Calculated properties

With HSE06, we obtain for HgInPTe (R3m) (+3% biaxial strain in the (10-10) plane, other dimensions held) (remark: doubtful: the gap is so narrow that the bands may be crossed or inverted) a computed band gap of 0.04 eV.
Calculations on C3BrN (P21/m) with rVV10 (remark: doubtful: it relaxed to a cell whose proportions differ from the given one's by over 8%) yield a computed band gap of 3.28 eV.
Calculations on InAl2NP2 (Imm2) (at 8 GPa) with MN15 yield a computed band gap of 3.48 eV.
With PET-MAD-S 1.6 (machine-learned potential), we obtain for Mg2Pb2SnS5 (R3m) (at 3 GPa) a lowest zone-center optical phonon frequency (negative if imaginary) of 39.63 1/cm.
With LDA, we obtain for Ti4C2PS (P-6m2) an average DOS within approximately ±0.2 eV of the Fermi level of 0.444 states/eV per atom.
With HSE06+D3(BJ), we obtain for BiGaSe3 (R3m) a computed band gap of 0.46 eV.
Calculations on KGaS3 (Cmc21) with PET-OMAD-S (machine-learned potential) yield a mean atomic volume of 24.4 Å^3/atom.
With r²SCAN, we obtain for perovskite BiInO3 (Pna21) (+0.5% biaxial strain in the (010) plane) (remark: without LO-TO splitting) an ω_max(Γ) of 592 1/cm.
With PBEsol, we obtain for Ag2CdSiSeTe3 (Cm) (remark: doubtful: the gap is so narrow that the bands may be inverted) a directionally averaged hole effective mass (harmonic mean) of 0.283 m_0.
With G0W0+BSE, we obtain for LiSiNO (Pmmn) (on the lattice of LiTiNO) an E_b (lowest direct exciton) of 0.544 eV and a BSE refractive index at 589 nm of 2.079.
With HSE12, we obtain for WPdNi4 (F-43m) a computed band gap of 0.00 eV.
With r²SCAN, we obtain for CoNi2 (I4/mmm) (+0.5% biaxial strain in the (001) plane) a strain perpendicular to the (001) plane of -0.533 %.
Calculations on Ag2CdSnSTe3 (Cm) with r2SCAN+SOC (remark: doubtful: it includes the strain energy of another functional's geometry) yield a heat of formation of -0.30 eV/atom.
With PET-OMAD-S+D3(BJ) (machine-learned potential), we obtain for SrHN (I4mm) a shear modulus (VRH average) of 28.91 GPa, an E_VRH of 75.23 GPa, an elastic stiffness coefficient c11 of 132.5 GPa, an elastic stiffness coefficient c12 of 29.09 GPa, an elastic stiffness coefficient c13 of 25.11 GPa and an elastic stiffness coefficient c33 of 143.1 GPa.
Calculations on NbAu2Zn3 (P4/mmm) with r²SCAN yield a mean atomic volume of 15.7 Å^3/atom.
With r²SCAN, we obtain for ordered Ba0.75Ca0.25Te (Cmmm) (+1% biaxial strain in the (001) plane) a computed band gap of 1.92 eV.
With HSE06, we obtain for InGa2P3 (Cmc21) (-1.2% biaxial strain in the (100) plane) a computed band gap of 1.97 eV.
Calculations on Ta2Nb2CN (P3m1) (+2% biaxial strain in the (11-20) plane) with r2SCAN+SOC yield a mean atomic volume of 14.1 Å^3/atom.
Calculations on CsCl-type AuMg with HSE06 yield a mean atomic volume of 17.7 Å^3/atom. When it is measured, the volume is 17.31 Å³/atom (diffraction).
Calculations on Ta2W3Ru4 (P-3m1) (on the lattice of Ta2W3Mo4) with LAK (remark: doubtful) yield an average DOS within approximately ±0.2 eV of the Fermi level of 0.980 states/eV per atom.
Calculations on Al2BAs3 (P3m1) (at 3 GPa) with r²SCAN yield a relative volume change of -3.254 %.
Calculations on PbGe2 (C2/m) with PBEsol yield a unit-cell parameter a of 7.567 Å, a lattice parameter b of 13.08 Å, a length of lattice vector c of 4.055 Å, a density ρ of 6.939 g/cm^3, a mean nearest-neighbour distance of 2.567 Å and an average distance between Pb and its 4 nearest neighbours of 2.883 Å.
With MACE-MPA-0 (machine-learned potential), we obtain for CsLaTe2O8 (P-3m1) an elastic stiffness coefficient c44 of 12.31 GPa, a Poisson's ratio from the Hill-averaged bulk and shear moduli of 0.229, a longitudinal sound velocity v_l (polycrystalline) of 2.929 km s⁻¹, a transverse sound velocity v_t of the polycrystalline aggregate of 1.736 km s⁻¹ and a Debye temperature from elastic wave velocities of 197.4 K.
Calculations on PbSi3CGe3 (Pmm2) with vdW-DF3-opt2 yield a computed band gap of 0.00 eV.